1. Sc2Ru3Sn (space group Cmmm): HSE06 atomic volume 16.1 A^3/atom
2. antifluorite magnesium methanide, under biaxial strain of +1.5% in the (001) plane: r2SCAN atomic volume 13.7 A^3/atom
3. trigonal TiPt2S2Se4 (space group No. 156), under biaxial strain of -1% in the (0001) plane: LDA atomic volume 19.0 A^3/atom
4. Sc3As2S (space group Immm), -3% biaxial strain in the (100) plane: HSE06 atomic volume 18.6 A^3/atom
5. rhombohedral CaIrGaMg (space group No. 160): PBEsol atomic volume 21.8 A^3/atom
6. tetragonal SrAlPd2Ga (space group No. 119): PET-OMAD-S (machine-learned potential) atomic volume 19.7 A^3/atom
7. zincblende gallium mononitride, under 12 GPa pressure: GFN1-xTB (tight binding) atomic volume 11.7 A^3/atom; vs observed: GaN (P63mc) at ambient pressure: volume 11.52 Å³/atom (diffraction)
8. hexagonal tungsten monophosphide (space group No. 187): optB88-vdW atomic volume 14.8 A^3/atom; vs observed: WP (Pnma): volume 14.39 Å³/atom (diffraction)
9. rhombohedral Ga3AlAs3P (space group No. 160): r2SCAN atomic volume 22.2 A^3/atom
10. trigonal Ge2SiC (space group No. 156): optPBE-vdW atomic volume 16.8 A^3/atom
11. monoclinic Ti4Si3Ge (space group No. 8): PET-MAD-S 1.6 (machine-learned potential) atomic volume 15.1 A^3/atom
12. tetragonal AgRbK2OI2 (space group No. 107): HSE06 atomic volume 35.9 A^3/atom
13. orthorhombic NaHCl2 (space group No. 58): SevenNet-l3i5 (machine-learned potential) atomic volume 21.4 A^3/atom
14. trigonal AlB2N3 (space group No. 156): AM05 atomic volume 7.4 A^3/atom
15. monoclinic Ga2Se2S (space group No. 8): LDA atomic volume 21.3 A^3/atom
16. monoclinic OsHBr6 (space group No. 12): rVV10 atomic volume 26.4 A^3/atom
17. cubic TiMoNiAl (space group No. 216): SOGGA11 atomic volume 14.6 A^3/atom
18. r-BN (space group R3m), +1% uniaxial strain along [11-20]: rev-vdW-DF2 atomic volume 9.0 A^3/atom; vs observed: unstrained BN (F-43m): volume 5.91 Å³/atom (diffraction)
19. orthorhombic Sr2Ru4Ge2AsP (space group No. 38), under biaxial strain of +2% in the (100) plane: MACE-MPA-0 (machine-learned potential) atomic volume 20.1 A^3/atom
20. hexagonal triberyllium dinitride (space group No. 194), under biaxial strain of +1.2% in the (0001) plane: r2SCAN atomic volume 6.9 A^3/atom; vs observed: unstrained Be3N2 (Ia-3): volume 6.75 Å³/atom (diffraction)
21. triclinic selenium monosulfide (space group No. 1), under biaxial strain of -1.5% in the (010) plane: r2SCAN+D3(BJ) (remark: doubtful: it relaxed to a cell whose proportions differ from the given one's by over 8%) atomic volume 25.8 A^3/atom
22. trigonal Sn2PtSSe5 (space group No. 156), under 6 GPa pressure: optB86b-vdW atomic volume 21.1 A^3/atom
23. tetragonal SrRu2GeAs (space group No. 107): PBEsol atomic volume 18.6 A^3/atom
24. rhombohedral Ag2SrGeCl6 (space group No. 146): PBEsol atomic volume 25.4 A^3/atom
25. hexagonal WPt3 (space group No. 194): PBEsol atomic volume 15.1 A^3/atom
26. tetragonal Ba2Al3GaTe8 (space group No. 111): N12 atomic volume 34.5 A^3/atom
27. monoclinic CdBiS2Br (space group No. 12): AM05 atomic volume 24.8 A^3/atom; vs observed: volume 24.94 Å³/atom (293 K, diffraction)
28. tetragonal Au2InGaTe4 (space group No. 121): SCAN atomic volume 30.6 A^3/atom
29. KMg2Cd2P3 (space group R-3m): PBEsol atomic volume 23.2 A^3/atom
30. orthorhombic LaYNi8Ge2 (space group No. 71): PBEsol atomic volume 13.9 A^3/atom
31. rhombohedral ScGaO3 (space group No. 167): PBEsol atomic volume 10.3 A^3/atom
32. hexagonal iron monosilicide (space group No. 191): r2SCAN atomic volume 12.9 A^3/atom